## BiKO6TiZr in Cm
DFT-PBE results
calculated direct gap E_g,dir: 3.148 eV

## CrSi2 in P6422, +2.4% uniaxial strain along [0001], other dimensions held
GW (G0W0@PBE) results
calculated direct gap E_g,dir: 0.740 eV
observed: unstrained CrSi2 (P6222): smallest direct gap 0.67 eV (optical absorption)

## ordered Ge0.5Si0.5C in P-4m2, biaxial ε_∥ = -2.25%, (001) plane
GW (G0W0@LDA) results
calculated direct gap E_g,dir: 2.804 eV

## TlI in Fm-3m, +1% biaxial strain in the (001) plane
GW (G0W0@PBE) results
calculated direct gap E_g,dir: 3.395 eV
observed: unstrained TlI (Cmcm): band gap 2.8 eV

## ordered Cd0.4Zn0.6S0.8Se0.2 in R3m
DFT-HSE06 results
calculated direct gap E_g,dir: 2.345 eV

## carobbiite (FK), at 7.5 GPa
HSE06@PBE results
calculated direct gap E_g,dir: 9.234 eV
observed: FK (rocksalt, Fm-3m) at ambient pressure: band gap 10.7 eV

## ordered AlSb0.75P0.25 in P-43m, uniaxially strained by +1% along [111]
GW (G0W0@PBE) results
calculated direct gap E_g,dir: 1.389 eV

## alpha-BaO8P2Sn
DFT-HSE06 results
calculated direct gap E_g,dir: 5.626 eV
observed: optical gap 3.65 eV (UV absorption edge, UV-Vis absorption)

## TiSiO4 in P-3m1, on the lattice of HfSiO4
PBE0 results
calculated direct gap E_g,dir: 4.726 eV

## Au3RbS2 in C2/m
HSE06@PBE results
calculated direct gap E_g,dir: 2.378 eV

## 2H-Se2W, uniaxially strained by -1.2% along [0001]
GW (G0W0@PBE) results
remark: doubtful
calculated direct gap E_g,dir: 1.865 eV
observed: unstrained Se2W (P63/mmc): smallest direct gap 1.62 eV (spectroscopic ellipsometry)

## cinnabar-type HgTe, (0001) in-plane biaxial strain of +2%, no out-of-plane cell relaxation
DFT-r2SCAN results
calculated direct gap E_g,dir: 1.322 eV
observed: unstrained HgTe (zincblende, F-43m): band gap 0.0 eV (298 K, zero-gap, direct)